monoclinic PtCo2NiGe4 in Pm by r2SCAN meta-GGA → density 9.914 g/cm³, mean distance to the nearest neighbour 2.365 Å, lattice constant a 5.295 Å, lattice constant b 3.476 Å, lattice constant c 6.027 Å, β of the conventional cell 90.18 °
PdBiSe in P3m1, neutral N interstitial, 27-atom cell by DFT (PBEsol) → density of states within about 0.4 eV of the Fermi level 0.447 states/eV per atom
GaBPAs in R3m, Sn substituting for Ga, under -1.2% of biaxial strain in the (0001) plane (on the ordered crystal's own axes), 1 in 7 by DFT (PBEsol) → calculated gap between filled and empty levels 0.000 eV
hexagonal KZnP in P63/mmc, (11-20)-oriented surface, 4.0 Å film by DFT (PBEsol) → surface energy 0.54 J/m²
monoclinic HfTi5V2N4 in Pm, N_i[0], 36-atom cell, from the pure elements by BLYP (remark: doubtful: it includes the strain energy of another functional's geometry) → formation energy -2.13 eV
hexagonal Cs6AgAuO2 in P-6m2 by DFT-LDA (remark: doubtful: it includes the strain energy of another functional's geometry) → formation energy -0.76 eV per atom
Nb2SnO6 in C2/c by DFT (PBEsol) → volume 12.9 Å³ per atom; vs measured: volume = 12.87 Å³/atom (diffraction)
trigonal Nb6FeSn2 in P31m, Pb_Sn, 1 in 6 by HISS → density of states within about 0.4 eV of the Fermi level 0.420 states/eV per atom
orthorhombic ZrMoGe in Pnma by HSE06 hybrid DFT → density of states within about 0.4 eV of the Fermi level 0.351 states/eV per atom
RuCu4Al5 in Cm, neutral H interstitial, 30-atom cell, from the pure elements by r2SCAN meta-GGA → formation energy 0.09 eV
tetragonal Pt2Pd3 in I4/mmm, Au_Pd (next to 8 Pd and 4 Pt), 1 in 15 by HSE12s → density of states within about 0.4 eV of the Fermi level 1.125 states/eV per atom
trigonal MgCd5S4Te2 in P3m1, Br_Te (next to 4 Cd), 1 in 8 by PET-OMat-S (machine-learned potential) → substitution energy -0.62 eV
rhombohedral Pd2Te3 in R-3, N_i[0], 40-atom cell, Pd-rich by r2SCAN+SOC (remark: doubtful: it includes the strain energy of another functional's geometry) → formation energy 2.75 eV
LuPtP in P-6m2, (11-20) surface, 8.1 Å film by PET-MAD-S 1.6 (machine-learned potential) → surface energy 1.59 J/m²
tetragonal Nb5S4 in I4/m, P_S, 1 in 12 by HSE06 hybrid DFT → substitution energy 0.05 eV
La5YSb6 in C2/m by DFT (PBEsol) → elastic Debye temperature 229.4 K
tetragonal NiCu6Al in P4/mmm, Au_Cu (next to 2 Al, 8 Cu and 2 Ni), 1 in 24 by DFT (PBEsol) → substitution energy -0.01 eV
hexagonal Nb2W5C7 in P-6m2, B_C (site 2 of 4), 14.3% B by r2SCAN+SOC → density of states within about 0.4 eV of the Fermi level 0.402 states/eV per atom
cubic AgAl7 in Fm-3m, Zn_Al (next to 2 Ag and 10 Al), 1 in 28 by MS-B86bl → density of states within about 0.4 eV of the Fermi level 0.361 states/eV per atom
tetragonal V4Pd5 in I4/mmm, (001)-oriented surface, 7.4 Å film by HSE06 hybrid DFT → calculated band gap 0.00 eV
SrWO4 in C2/c, V substituting for Sr, 1 in 4 by HSE06 hybrid DFT → calculated gap between filled and empty levels 3.364 eV, net spin moment of the cell 3 μB, largest spin moment on one atom 2.410 μB
monoclinic Na2LaSbS4 in P2/m by r2SCAN meta-GGA → elastic Debye temperature 304.4 K
LaScPt2Ge2 in P-3m1, (10-10) surface, 15.1 Å film by DFT (PBEsol) → surface energy 1.80 J/m²
Al2B4As3PSb2 in Cm by HSE06 hybrid DFT → bulk modulus 103 GPa
tetragonal Cr4Fe5 in I4/mmm, (100)-oriented surface, 8.3 Å film by r2SCAN meta-GGA (remark: doubtful) → density of states within about 0.2 eV of the Fermi level 0.682 states/eV per atom, spin polarisation near the Fermi level -13.52 %
CaNb2O6 in C2/m by DSH → calculated widest gap near the Fermi level 6.679 eV, calculated gap between filled and empty levels 6.679 eV
monoclinic ZrTiSe2Te2 in P2/m, isolated sheet, 2 layers by rVV10 → work function 5.17 eV
monoclinic LaCoN3 in C2/m by HSE06 hybrid DFT → calculated band gap 1.39 eV
trigonal Sc2Pt3Sn in P-3m1 by r2SCAN meta-GGA → volume 17.8 Å³ per atom
orthorhombic MnFeB3 in Cmcm by MACE-MPA-0 (machine-learned potential) → formation energy -0.36 eV per atom
cubic Zr4Ru7Ge6 in Im-3m, Sb_Ge, 1 in 12 by DFT (PBEsol) → density of states within about 0.4 eV of the Fermi level 0.568 states/eV per atom
cubic Pd12AlCd3 in Im-3m by LAK → density of states within about 0.4 eV of the Fermi level 0.781 states/eV per atom